Computed values

crystal; space group; system; functional; remark; result; lab value
alpha-cristobalite germania; -; -; SevenNet-l3i5 (machine-learned potential); -; cell volume per atom 15.8 Å³ per atom; GeO2 (P42/mnm): volume 9.21 Å³/atom (diffraction)
CeNiSi2; Cmcm; -1% biaxial strain in the (001) plane; PBE+rVV10L; -; density of states N(E) averaged over approximately EF ± 0.2 eV 1.098 states/eV per atom; -
SiPb; I-4m2, tetragonal; -; PBEsol; -; "ρ 8.339 g/cc; average nearest-neighbor distance 2.861 Å; unit-cell parameter a 5.509 Å; c 3.087 Å; ⟨dNN⟩ (Pb site, 6-fold coordination) 2.936 Å"; -
MoSSe; -; freestanding sheet; HSEsol; doubtful; electron affinity χ 3.50 eV; -
LaPdGa2; Cmmm, orthorhombic; -; PBE; -; distance from gallium to the furthest atom in its first coordination sphere 2.601 Å; -
SnGe; P63mc, hexagonal; +1.2% axial strain in the [0001] direction; MACE-MPA-0 (machine-learned potential); -; lowest q = 0 optical phonon frequency ν_opt (minus sign if imaginary) 47.56 cm⁻¹; -
Hg4Ga4SSe7; P3m1; at 2 GPa; rev-vdW-DF2; -; density of states N(E) averaged over approximately EF ± 0.4 eV 0.470 states/eV per atom; -
brookite titanium dioxide; -; -1.2% (001) biaxial strain; PBEsol; -; cell volume per atom 10.6 Å³ per atom; unstrained TiO2 (Pbca): volume 10.72 Å³/atom (diffraction)